hexagonal LiNaTe [P-62m] was studied in MACE-MPA-0 (machine-learned potential), where its cell volume per atom equals 24.9 A^3/atom. As measured, LiNaTe (Pnma) has a volume of 25.07 Å³/atom (diffraction). trigonal NaRbTeBr6 [P312] was studied in LDA (remark: doubtful: it relaxed to a cell whose proportions differ from the given one's by over 8%), where its cell volume per atom equals 34.8 A^3/atom.